{"compound": "luzonite-type Ga3InP4", "method": "GGA-PBEsol", "effective mass of electrons [m₀]": 0.12}
{"compound": "Ga8TeSe3S4", "system": "free-standing 2D crystal", "method": "GLLB-SC", "computed band gap [eV]": 3.12}
{"compound": "GaAlB2N4", "space_group": "P3m1", "system": "(11-20) surface, 7.2 Å film", "method": "r2SCAN meta-GGA", "E_vac − E_VBM [eV]": 5.25}
{"compound": "Ge6STe5", "space_group": "P1", "system": "Ge-site Ga (site 1 of 6), 1 out of 12", "method": "PET-OMat-S (machine-learned potential)", "remark": "doubtful", "energy of substitution [eV]": -0.21}
{"compound": "Ga2In2P3As", "space_group": "Cmm2", "system": "neutral In vacancy, 32-site supercell", "method": "GGA-PBE", "remark": "doubtful", "net spin magnetization integrated over the cell [Bohr magnetons]": 0.917}
{"compound": "B1 BaS (110)", "system": "9.1 Å slab", "method": "BLYP+D3(BJ)", "remark": "doubtful: it includes the strain energy of another functional's geometry", "surface energy per unit area [J/m^2]": 1.02}
{"compound": "ZnPbO2", "space_group": "P4mm", "system": "free-standing 2D crystal, number of layers: 2", "method": "r²SCAN+rVV10", "m_h* (harmonic average over directions) [m₀]": 0.546}
{"compound": "HgCaCs2F6", "space_group": "Fm-3m", "method": "GW (G₀W₀@PBE)", "computed band gap [eV]": 6.17}
{"compound": "GaAl5PSb4As", "space_group": "Pm", "method": "vdW-DF-C09", "m_h* (harmonic average over directions) [m₀]": 0.160}
{"compound": "In4Sb3P", "space_group": "P-43m", "method": "HSE06 hybrid DFT", "computed band gap [eV]": 0.24}
{"compound": "SnMoSSe3", "space_group": "Cm", "system": "sheet, 1 layer", "method": "DFT-LDA", "electron work function [eV]": 5.50}
{"compound": "Ni3Fe", "system": "(111) film, about 8 Å thick, with Pd for the outermost Ni", "method": "AM05", "remark": "doubtful", "DOS near E_F (about ±0.2 eV) [states/eV per atom]": 0.753, "spin polarization around the Fermi energy [%]": -51.57}
{"compound": "CdAu2Ca", "system": "slab cut parallel to the (110) plane, approximately 7 Å thick, with Ag on the outermost Ca sites", "method": "DFT-LDA", "remark": "doubtful", "DOS near E_F (about ±0.2 eV) [states/eV per atom]": 0.429}
{"compound": "TiHfSi2", "space_group": "Pmn2_1", "method": "GGA-PBEsol", "unit-cell parameter a [Å]": 3.686, "b lattice parameter [Å]": 6.642, "cell length c [Å]": 5.098, "mass per unit volume [g/cm3]": 7.518, "average nearest-neighbor distance ⟨d_NN⟩ [Å]": 2.513, "minimum atomic pair distance r_min [Å]": 2.420}
{"compound": "SnGeS3Se", "space_group": "C2/m", "method": "PET-OMAD-S (machine-learned potential)", "V/N [A^3/atom]": 21.6}
{"compound": "TiO2", "space_group": "P3221", "method": "rigid-ion Morse (force field)", "V/N [A^3/atom]": 19.2, "measured": "TiO2 (P42/mnm): volume 10.41 Å³/atom (diffraction)"}
{"compound": "GaBNSb (11-20)", "space_group": "R3m", "system": "5.2 Å slab", "method": "DFT-LDA", "remark": "doubtful: it includes the strain energy of another functional's geometry", "surface energy per unit area [J/m^2]": 0.74}
{"compound": "ZrHfSi2", "space_group": "Pmc2_1", "method": "GGA-PBE", "V/N [A^3/atom]": 17.5}
{"compound": "Mo2S3Se", "space_group": "Pm", "system": "free-standing 2D crystal, number of layers: 2", "method": "rev-vdW-DF2", "remark": "doubtful", "E_vac − E_CBM [eV]": 4.12}
{"compound": "SnNbSe2Te2", "space_group": "P2/m", "system": "free-standing 2D crystal, number of layers: 2", "method": "rev-vdW-DF2", "DOS near E_F (about ±0.2 eV) [states/eV per atom]": 0.390}
{"compound": "NbTiO4", "space_group": "I-4m2", "method": "DFT-LDA", "remark": "doubtful: it includes the strain energy of another functional's geometry", "ΔE_f [eV per atom]": -3.14}
{"compound": "CuPt-ordered Ga2PAs (11-20)", "system": "4.0 Å slab", "method": "PBE+D3", "E_vac − E_CBM [eV]": 3.71}
{"compound": "hexagonal TiBaS3", "space_group": "P6_3/mmc", "method": "r2SCAN meta-GGA", "unit-cell parameter a [Å]": 6.778, "cell length c [Å]": 5.843, "mass per unit volume [g/cm3]": 4.020, "average nearest-neighbor distance ⟨d_NN⟩ [Å]": 2.619, "average distance between Ti and its 6 nearest neighbours [Å]": 2.426, "measured": "a = 6.743, c = 5.832 Å (2H-BaNiO3 type)"}
{"compound": "Sn4Ge4SSe5Te2", "space_group": "Pm", "method": "GLLB-SC", "m_h* (harmonic average over directions) [m₀]": 0.352}
{"compound": "Cd5MgSe6", "space_group": "P3m1", "system": "neutral Cd vacancy (site 1 of 5), 48-site supercell", "method": "r2SCAN meta-GGA", "remark": "doubtful: the moment doesn't fit the electron count, so bands are partly filled on this k-mesh", "net spin magnetization integrated over the cell [Bohr magnetons]": 1.573, "max. atomic spin moment m_s [Bohr magnetons]": 0.288}
{"compound": "Al2GaN3", "space_group": "Cm", "system": "neutral Ga vacancy (site 2 of 2), 24-atom simulation cell, with respect to the elemental phases", "method": "DFT-LDA", "remark": "doubtful: it includes the strain energy of another functional's geometry", "defect formation enthalpy ΔH_f [eV]": 8.06}
{"compound": "GaIn2As2Sb (010)", "space_group": "Imm2", "system": "6.4 Å slab", "method": "WC", "remark": "doubtful: it includes the strain energy of another functional's geometry", "surface energy per unit area [J/m^2]": 0.59}
{"compound": "Ti2BiNaO6", "space_group": "C2/m", "method": "LAK", "remark": "doubtful: it includes the strain energy of another functional's geometry", "ΔE_f [eV per atom]": -2.66}
{"compound": "Li2SiO3 (110)", "space_group": "Cmc2_1", "system": "9.3 Å slab", "method": "rigid-ion Morse (force field)", "surface energy per unit area [J/m^2]": 0.99}
{"compound": "orthorhombic HgO", "system": "O-site N, 1 out of 16", "method": "SevenNet-l3i5+D3(BJ) (machine-learned potential)", "energy of substitution [eV]": 3.02}
{"compound": "IrGe", "system": "slab cut parallel to the (001) plane, approximately 9 Å thick, with Pb on the outermost Ge sites", "method": "GGA-PBEsol", "average nearest-neighbor distance ⟨d_NN⟩ [Å]": 2.491, "z_max − z_min of the atomic positions [Å]": 9.384, "first-neighbor distance from a substitutional site to the film's host atoms [Å]": 2.799}
{"compound": "AlN (110)", "space_group": "F-43m", "system": "9.3 Å slab", "method": "GGA-PBEsol", "E_vac − E_CBM [eV]": 3.11, "measured": "AlN (phase not stated): electron affinity 1.9 eV (clean surface, approximate)"}